When LiCoO2 (R-3m) is measured, the shear modulus is 80 GPa (pulse-echo ultrasound), the Young's modulus is 198 GPa (pulse-echo ultrasound) and the Poisson's ratio is 0.24 (pulse-echo ultrasound).
Q: What does r2SCAN give for layered LCO (space group R$\bar{3}$m)?
A: The isotropic modulus of rigidity is 104 GPa, the polycrystalline elastic modulus E is 259 GPa, the isotropic Poisson ratio ν is 0.243, the elastic tensor component C$_{11}$ is 405 GPa, the elastic tensor component C$_{12}$ is 112 GPa and the elastic tensor component C$_{13}$ is 72.4 GPa.

Experimentally, CsBr (Pm-3m) has a shear modulus of 8.85 GPa (CsCl structure, polycrystal, 298 K, Voigt-Reuss-Hill average of single-crystal constants, from single-crystal elastic constants), a Young's modulus of 22.4 GPa (polycrystal, 293 K, Hill average computed from single-crystal elastic constants), a Poisson's ratio of 0.266 (CsCl structure, polycrystal, 298 K, Voigt-Reuss-Hill average of single-crystal constants, from single-crystal elastic constants), a C11 of 30.63 GPa (CsCl type, single crystal, 298 K, adiabatic) and a C12 of 8.41 GPa (single crystal, 300 K).
Task: estimate the AM05 result for CsCl-type CsBr (space group Pm-3m).
Answer: isotropic modulus of rigidity 6.90 GPa, polycrystalline elastic modulus E 17.4 GPa, isotropic Poisson ratio ν 0.258, elastic tensor component C$_{11}$ 27.0 GPa, elastic tensor component C$_{12}$ 4.5 GPa and elastic tensor component C$_{13}$ 4.5 GPa

In experiments on FeB (Pnma), the Young's modulus is 350 GPa and the Poisson's ratio is 0.15.
Q: What does MS2 give for β-iron monoboride?
A: The isotropic modulus of rigidity is 177 GPa, the polycrystalline elastic modulus E is 433 GPa, the isotropic Poisson ratio ν is 0.223, the elastic tensor component C$_{11}$ is 412 GPa, the elastic tensor component C$_{12}$ is 204 GPa and the elastic tensor component C$_{13}$ is 121 GPa.

Q: What does vdW-DF2 give for α-BeH2 (space group Ibam)?
A: The isotropic modulus of rigidity is 23.3 GPa, the polycrystalline elastic modulus E is 53.0 GPa, the isotropic Poisson ratio ν is 0.136, the elastic tensor component C$_{11}$ is 42.5 GPa, the elastic tensor component C$_{12}$ is 1.2 GPa and the elastic tensor component C$_{13}$ is 2.6 GPa.

As measured, Cr3C2 (Pnma) has a shear modulus of 182 GPa (polycrystal, ultrasonic interferometry), a Young's modulus of 400 GPa (orthorhombic, approximate value) and a Poisson's ratio of 0.28.
Q: What does SCAN give for orthorhombic chrome carbide?
A: The isotropic modulus of rigidity is 171 GPa, the polycrystalline elastic modulus E is 416 GPa, the isotropic Poisson ratio ν is 0.215, the elastic tensor component C$_{11}$ is 368 GPa, the elastic tensor component C$_{12}$ is 148 GPa and the elastic tensor component C$_{13}$ is 153 GPa.

Experiment gives SrTiO3 (Pm-3m) a shear modulus of 117 GPa (perovskite, isotropic aggregate), a Young's modulus of 285 GPa, a Poisson's ratio of 0.23, a C11 of 315.6 GPa (single crystal, 300 K) and a C12 of 102.5 GPa (cubic, single crystal).
Q: What does optB88-vdW give for cubic perovskite STO?
A: The isotropic modulus of rigidity is 115 GPa, the polycrystalline elastic modulus E is 284 GPa, the isotropic Poisson ratio ν is 0.236, the elastic tensor component C$_{11}$ is 333 GPa, the elastic tensor component C$_{12}$ is 102 GPa and the elastic tensor component C$_{13}$ is 102 GPa.

As measured, CeO2 (Fm-3m) has a shear modulus of 82.7 GPa (cubic fluorite, ceramic, ultrasonic shear sound speed and XRD density), a Young's modulus of 215 GPa (polycrystal, nanoindentation), a Poisson's ratio of 0.311 (cubic), a C11 of 403 GPa (Brillouin scattering) and a C12 of 105 GPa (Brillouin scattering).
Task: estimate the PBE+D3 result for ceria (cerium dioxide) (space group Fm$\bar{3}$m).
Answer: isotropic modulus of rigidity 74.7 GPa, polycrystalline elastic modulus E 197 GPa, isotropic Poisson ratio ν 0.319, elastic tensor component C$_{11}$ 342 GPa, elastic tensor component C$_{12}$ 100 GPa and elastic tensor component C$_{13}$ 100 GPa

Task: estimate the r2SCAN+D3 result for V6O13 (space group C2/m).
Answer: isotropic modulus of rigidity 75.4 GPa, polycrystalline elastic modulus E 200 GPa, isotropic Poisson ratio ν 0.325, elastic tensor component C$_{11}$ 329 GPa, elastic tensor component C$_{12}$ 164 GPa and elastic tensor component C$_{13}$ 104 GPa

When CdGeAs2 (I-42d) is measured, the shear modulus is 29.5 GPa, the Young's modulus is 74 GPa, the Poisson's ratio is 0.32, the C11 is 98 GPa (single crystal), the C12 is 59.6 GPa (chalcopyrite, single crystal, 290 K, ultrasonic wave velocity) and the C13 is 59.6 GPa (single crystal).
Task: estimate the HSEsol result for chalcopyrite cadmium germanium arsenide (space group I$\bar{4}$2d).
Answer: isotropic modulus of rigidity 33.9 GPa, polycrystalline elastic modulus E 87.1 GPa, isotropic Poisson ratio ν 0.284, elastic tensor component C$_{11}$ 101 GPa, elastic tensor component C$_{12}$ 51.3 GPa and elastic tensor component C$_{13}$ 53.1 GPa

Experimentally, Ti2AlN (P63/mmc) has a shear modulus of 120 GPa (211 MAX phase), a Young's modulus of 277 GPa (ultrasonic pulse echo) and a Poisson's ratio of 0.18 (MAX phase, hexagonal).
Task: estimate the HSE06+D3 result for Ti$_2$AlN MAX phase.
Answer: isotropic modulus of rigidity 153 GPa, polycrystalline elastic modulus E 363 GPa, isotropic Poisson ratio ν 0.188, elastic tensor component C$_{11}$ 397 GPa, elastic tensor component C$_{12}$ 82.8 GPa and elastic tensor component C$_{13}$ 107 GPa

When TiBe12 (I4/mmm) is measured, the shear modulus is 127 GPa (ceramic, ultrasonic velocity), the Young's modulus is 294.9 GPa (polycrystal, nanoindentation) and the Poisson's ratio is 0.099 (D2b).
Q: What does r2SCAN+rVV10 give for ThMn12-type titanium beryllide?
A: The isotropic modulus of rigidity is 145 GPa, the polycrystalline elastic modulus E is 317 GPa, the isotropic Poisson ratio ν is 0.0923, the elastic tensor component C$_{11}$ is 372 GPa, the elastic tensor component C$_{12}$ is -6.0 GPa and the elastic tensor component C$_{13}$ is 31.3 GPa.

Q: What does PBEsol give for NaCaB$_5$O$_6$(OH)$_6$·5H$_2$O (space group P$\bar{1}$)?
A: The isotropic modulus of rigidity is 22.8 GPa, the polycrystalline elastic modulus E is 58.2 GPa, the isotropic Poisson ratio ν is 0.276, the elastic tensor component C$_{11}$ is 88.8 GPa, the elastic tensor component C$_{12}$ is 20.7 GPa and the elastic tensor component C$_{13}$ is 23.1 GPa.

Task: estimate the LDA result for eulytite (bismuth orthosilicate).
Answer: isotropic modulus of rigidity 57.0 GPa, polycrystalline elastic modulus E 137 GPa, isotropic Poisson ratio ν 0.199, elastic tensor component C$_{11}$ 160 GPa, elastic tensor component C$_{12}$ 33.8 GPa and elastic tensor component C$_{13}$ 33.8 GPa

In experiments on GdPdBi (F-43m), the Young's modulus is 102 GPa (half-Heusler, polycrystal, PEM).
Task: estimate the RPBE result for half-Heusler GdPdBi.
Answer: isotropic modulus of rigidity 32.2 GPa, polycrystalline elastic modulus E 83.3 GPa, isotropic Poisson ratio ν 0.294, elastic tensor component C$_{11}$ 109 GPa, elastic tensor component C$_{12}$ 46.4 GPa and elastic tensor component C$_{13}$ 46.4 GPa

When BaO (Fm-3m) is measured, the shear modulus is 36 GPa (298 K), the Poisson's ratio is 0.287 (rock salt, 296 K, adiabatic, Hill average of single-crystal constants, ultrasonic pulse), the C11 is 125.7 GPa (single crystal, 293 K, ultrasonic) and the C12 is 50 GPa.
Task: estimate the rev-vdW-DF2 result for rock-salt barium oxide.
Answer: isotropic modulus of rigidity 37.8 GPa, polycrystalline elastic modulus E 97.0 GPa, isotropic Poisson ratio ν 0.283, elastic tensor component C$_{11}$ 133 GPa, elastic tensor component C$_{12}$ 45.6 GPa and elastic tensor component C$_{13}$ 45.6 GPa

In experiments on MoN (P63mc), the shear modulus is 190 GPa (ultrasonic sound velocities).
Task: estimate the PBE+D3 result for δ3-molybdenum mononitride.
Answer: isotropic modulus of rigidity 227 GPa, polycrystalline elastic modulus E 560 GPa, isotropic Poisson ratio ν 0.237, elastic tensor component C$_{11}$ 566 GPa, elastic tensor component C$_{12}$ 201 GPa and elastic tensor component C$_{13}$ 232 GPa

Task: estimate the optB88-vdW result for kalininite (zinc thiochromite).
Answer: isotropic modulus of rigidity 40.0 GPa, polycrystalline elastic modulus E 104 GPa, isotropic Poisson ratio ν 0.305, elastic tensor component C$_{11}$ 132 GPa, elastic tensor component C$_{12}$ 67.9 GPa and elastic tensor component C$_{13}$ 67.9 GPa

In experiments on NiF2 (P42/mnm), the shear modulus is 45.9 GPa (rutile, 300 K, Hill average from single-crystal elastic constants, ultrasonic pulse), the Poisson's ratio is 0.331 (rutile, 300 K, Hill average from single-crystal elastic constants, ultrasonic pulse), the C11 is 145 GPa (300 K, ultrasonic pulse superposition), the C12 is 110.4 GPa (300 K, ultrasonic pulse superposition) and the C13 is 90.9 GPa (300 K, ultrasonic pulse superposition).
Task: estimate the HSE06 result for rutile nickel(II) fluoride (space group P4$_2$/mnm).
Answer: isotropic modulus of rigidity 46.5 GPa, polycrystalline elastic modulus E 123 GPa, isotropic Poisson ratio ν 0.326, elastic tensor component C$_{11}$ 144 GPa, elastic tensor component C$_{12}$ 105 GPa and elastic tensor component C$_{13}$ 88.7 GPa

In experiments on AlN (P63mc), the shear modulus is 127 GPa (ceramic), the Young's modulus is 350 GPa (hexagonal, ceramic), the Poisson's ratio is 0.25 (ceramic, 298 K), the C11 is 410.5 GPa (single crystal, ultrasonic pulse-echo), the C12 is 149 GPa and the C13 is 100 GPa (wurtzite, 300 K).
Task: estimate the SCAN result for w-aluminum nitride.
Answer: isotropic modulus of rigidity 135 GPa, polycrystalline elastic modulus E 335 GPa, isotropic Poisson ratio ν 0.239, elastic tensor component C$_{11}$ 417 GPa, elastic tensor component C$_{12}$ 139 GPa and elastic tensor component C$_{13}$ 107 GPa

Measurements on CuInTe2 (I-42d) find a Young's modulus of 64 GPa (chalcopyrite, ultrasound) and a Poisson's ratio of 0.313.
Q: What does AM05 give for CuInTe2 (space group I-42d)?
A: The isotropic modulus of rigidity is 21.3 GPa, the polycrystalline elastic modulus E is 55.7 GPa, the isotropic Poisson ratio ν is 0.306, the elastic tensor component C$_{11}$ is 65.8 GPa, the elastic tensor component C$_{12}$ is 39.4 GPa and the elastic tensor component C$_{13}$ is 38.7 GPa.

Experimentally, TiCo (Pm-3m) has a shear modulus of 54 GPa, a Young's modulus of 143 GPa, a C11 of 203 GPa (rectangular parallelepiped resonance) and a C12 of 129 GPa (rectangular parallelepiped resonance).
Q: What does r2SCAN give for B2 TiCo (space group Pm-3m)?
A: The isotropic modulus of rigidity is 89.8 GPa, the polycrystalline elastic modulus E is 227 GPa, the isotropic Poisson ratio ν is 0.264, the elastic tensor component C$_{11}$ is 277 GPa, the elastic tensor component C$_{12}$ is 102 GPa and the elastic tensor component C$_{13}$ is 102 GPa.

Q: What does AM05 give for the Au-Ga compound AuGa$_2$ (space group Fm$\bar{3}$m)?
A: The isotropic modulus of rigidity is 19.3 GPa, the polycrystalline elastic modulus E is 54.0 GPa, the isotropic Poisson ratio ν is 0.397, the elastic tensor component C$_{11}$ is 104 GPa, the elastic tensor component C$_{12}$ is 79.7 GPa and the elastic tensor component C$_{13}$ is 79.7 GPa.

In the lab, LiNbO3 (R3c) shows a shear modulus of 68 GPa, a Young's modulus of 170 GPa, a Poisson's ratio of 0.25, a C11 of 203 GPa (trigonal, 298 K), a C12 of 53 GPa (single crystal) and a C13 of 75 GPa (single crystal, constant field).
Q: What does revPBE+D3 give for ferroelectric lithium niobate?
A: The isotropic modulus of rigidity is 63.1 GPa, the polycrystalline elastic modulus E is 160 GPa, the isotropic Poisson ratio ν is 0.268, the elastic tensor component C$_{11}$ is 203 GPa, the elastic tensor component C$_{12}$ is 66.6 GPa and the elastic tensor component C$_{13}$ is 68.0 GPa.

Experimentally, Mo2N (fcc, Fm-3m) has a Young's modulus of 401 GPa (film, nanoindentation).
Q: What does MS2 give for tetragonal dimolybdenum nitride?
A: The isotropic modulus of rigidity is 93.8 GPa, the polycrystalline elastic modulus E is 257 GPa, the isotropic Poisson ratio ν is 0.368, the elastic tensor component C$_{11}$ is 599 GPa, the elastic tensor component C$_{12}$ is 153 GPa and the elastic tensor component C$_{13}$ is 250 GPa.

Measurements on YB6 (Pm-3m) find a Young's modulus of 383 GPa.
Task: estimate the PBE+D3 result for yttrium hexaboride (space group Pm$\bar{3}$m).
Answer: isotropic modulus of rigidity 81.1 GPa, polycrystalline elastic modulus E 211 GPa, isotropic Poisson ratio ν 0.303, elastic tensor component C$_{11}$ 478 GPa, elastic tensor component C$_{12}$ 30.1 GPa and elastic tensor component C$_{13}$ 30.1 GPa

Task: estimate the rev-vdW-DF2 result for TbB4 (space group P4/mbm).
Answer: isotropic modulus of rigidity 148 GPa, polycrystalline elastic modulus E 351 GPa, isotropic Poisson ratio ν 0.183, elastic tensor component C$_{11}$ 451 GPa, elastic tensor component C$_{12}$ 81.4 GPa and elastic tensor component C$_{13}$ 39.2 GPa

In the lab, Bi12TiO20 (I23) shows a C11 of 112 GPa (295 K, piezoelectric resonance) and a C12 of 26 GPa (295 K, piezoelectric resonance).
Task: estimate the r2SCAN result for sillenite Bi$_{12}$TiO$_{20}$.
Answer: isotropic modulus of rigidity 31.7 GPa, polycrystalline elastic modulus E 81.1 GPa, isotropic Poisson ratio ν 0.279, elastic tensor component C$_{11}$ 127 GPa, elastic tensor component C$_{12}$ 28.5 GPa and elastic tensor component C$_{13}$ 28.5 GPa

Experimentally, LiH (Fm-3m) has a shear modulus of 35.9 GPa (polycrystal, 298 K, 6Li isotope, ultrasound), a Young's modulus of 79.3 GPa (polycrystal, 298 K, 7Li isotope, Voigt average of single-crystal constants, ultrasound), a Poisson's ratio of 0.086 (polycrystal, 298 K, 7Li isotope, ultrasound), a C11 of 67.2 GPa (single crystal, 298 K, 7Li isotope, adiabatic) and a C12 of 14.93 GPa (B1, single crystal, 298 K).
Q: What does r2SCAN0 give for B1 lithium hydride?
A: The isotropic modulus of rigidity is 45.9 GPa, the polycrystalline elastic modulus E is 97.5 GPa, the isotropic Poisson ratio ν is 0.0615, the elastic tensor component C$_{11}$ is 86.3 GPa, the elastic tensor component C$_{12}$ is 12.4 GPa and the elastic tensor component C$_{13}$ is 12.4 GPa.

Q: What does SCAN give for monoclinic magnesium tungstate?
A: The isotropic modulus of rigidity is 65.2 GPa, the polycrystalline elastic modulus E is 171 GPa, the isotropic Poisson ratio ν is 0.314, the elastic tensor component C$_{11}$ is 231 GPa, the elastic tensor component C$_{12}$ is 104 GPa and the elastic tensor component C$_{13}$ is 109 GPa.

In experiments on ZnFe2O4 (Fd-3m), the shear modulus is 62.5 GPa (single crystal, Hill average of ultrasonic elastic constants of Watanabe et al.), the C11 is 233.8 GPa (single crystal, 0 K, ultrasound velocity) and the C12 is 148.4 GPa (ultrasonic phase comparison).
Q: What does PBE+D3 give for spinel zinc ferrite?
A: The isotropic modulus of rigidity is 57.0 GPa, the polycrystalline elastic modulus E is 153 GPa, the isotropic Poisson ratio ν is 0.341, the elastic tensor component C$_{11}$ is 210 GPa, the elastic tensor component C$_{12}$ is 135 GPa and the elastic tensor component C$_{13}$ is 135 GPa.

As measured, FeCr2O4 (Fd-3m) has a shear modulus of 104.9 GPa (chromite, spinel, single crystal, 298 K), a C11 of 322.5 GPa (chromite, single crystal, 298 K) and a C12 of 143.7 GPa (chromite, single crystal, 298 K).
Q: What does LDA give for FeCr2O4 (space group Fd-3m)?
A: The isotropic modulus of rigidity is 58.8 GPa, the polycrystalline elastic modulus E is 162 GPa, the isotropic Poisson ratio ν is 0.374, the elastic tensor component C$_{11}$ is 284 GPa, the elastic tensor component C$_{12}$ is 178 GPa and the elastic tensor component C$_{13}$ is 178 GPa.

Measurements on ZrCoSb (F-43m) find a Young's modulus of 207 GPa (half-Heusler, polycrystal, PEM).
Q: What does PBE+U give for half-Heusler ZrCoSb?
A: The isotropic modulus of rigidity is 78.6 GPa, the polycrystalline elastic modulus E is 198 GPa, the isotropic Poisson ratio ν is 0.259, the elastic tensor component C$_{11}$ is 267 GPa, the elastic tensor component C$_{12}$ is 71.8 GPa and the elastic tensor component C$_{13}$ is 71.8 GPa.